DFT results

We ran HISS on Au₈Zn₂Al (C2/m) (-2% (100) biaxial strain) and found that its calculated band gap is 0.0 eV.

We ran HSE on Zr2V4TaMoGe4 (I4mm) and found that its calculated band gap is 0.0 eV.

When Cu₂Cr₃SbSe₈ (R-3m) (parallel spin alignment) is calculated with AM05, the largest spin moment on one atom is 2.965 μB.

When Ca₂MgTe₃ (Immm) is calculated with r²SCAN (remark: doubtful), the mean electron effective mass is 0.38 electron masses.

When Ir7Al3 (C2/m) (+2% biaxial strain in the (010) plane, other dimensions held) is calculated with GGA-PBEsol, the calculated band gap is 0.0 eV.

We ran DFT-LDA on CdTe (R3m) and found that its volume is 34 Å³ per atom. As measured, CdTe (F-43m) has a volume of 34.01 Å³/atom (diffraction).

We ran r2SCAN-L on CaZrTi₂O₇ (C2) and found that its calculated band gap is 3.8 eV.

When Ti₃Ru (Fm-3m) is calculated with SCAN, the net magnetic moment is 0.7 μB per atom.

When Pd₄AuCuSn₄ (Pm) is calculated with r2SCAN+rVV10, the volume is 19 Å³ per atom.

When AgCu (P4/mmm) is calculated with GGA-PBEsol, the lowest optical phonon at the zone centre (negative if imaginary) is 149.9 cm⁻¹.

We ran GW (G0W0 from PBEsol) on Sn₄Se₃SC₄N₄F₄ (Pm) and found that its calculated smallest direct gap is 4.178 eV.

We ran SevenNet-0+D3(BJ) (machine-learned potential) on C₂H₁₂F₆N₆Ti (C2/m) and found that its formation energy is -1.2 eV per atom.

When NbGeO₄ (I-4) is calculated with r2SCAN+D3(BJ)-ATM, the density of states within about 0.2 eV of the Fermi level is 0.482 states/eV per atom.

We ran GGA-PBEsol on LaGeNO₂ (Pmma) and found that its calculated band gap is 0.0 eV.

When cubic perovskite BaTiO₃ (at p = 8 GPa) is calculated with B3LYP, the calculated band gap is 3.6 eV. Measurements on BaTiO3 (Pm-3m) at ambient pressure find a band gap of 3.41 eV (thermal gap from high-temperature equilibrium conductivity (above 600 C), conductivity minimum vs PO2).

When CdPb₃Se₄ (I-42m) is calculated with HSE, the calculated band gap is 1.4 eV.

We ran HSE on InGaPAs (Pmm2) (+0.8% biaxial strain in the (001) plane) and found that its lattice constant a is 4.107 Å, its lattice constant b is 4.115 Å, its lattice constant c is 17.33 Å, its density is 4.941 g/cm³, its mean distance to the nearest neighbour is 2.476 Å and its shortest distance from In to its first shell of neighbours is 2.547 Å.

When C₃H₆S (P2₁/c) (at p = 1.5 GPa) is calculated with rVV10, the calculated band gap is 1.7 eV.

When BaSr₂FeO₅ (Immm) (ferromagnetic (110) planes stacked antiferromagnetically) is calculated with SCAN+rVV10 (remark: doubtful), the net magnetic moment is 0.1 μB per atom.

When TiNi₄Al₅ (P4/mmm) (-1% (001) biaxial strain) is calculated with TPSS, the volume is 13 Å³ per atom.

We ran GGA-PBEsol on ordered Sn₀.₅Ge₀.₅Si₂C₂ (Cm) and found that its calculated band gap is 0.0 eV.

We ran SevenNet-l3i5 (machine-learned potential) on Ca₂TeF₂ (P-3m1) and found that its shear modulus (Hill average) is 20.53 GPa, its Young's modulus (Hill average) is 53.77 GPa, its elastic constant C11 is 63.16 GPa, its elastic constant C12 is 30.72 GPa, its elastic constant C13 is 38.24 GPa and its elastic constant C33 is 94.62 GPa.

When Ta₆W (C2/m) (+3% (010) biaxial strain) is calculated with GGA-PBEsol, the density of states within about 0.2 eV of the Fermi level is 1.152 states/eV per atom, the energy relative to the unstrained cell is 24.10 meV/atom and the mean in-plane stress, positive in tension is 7.048 GPa.

We ran r²SCAN on V₄Mn₅ (I4/mmm) and found that its volume is 12 Å³ per atom.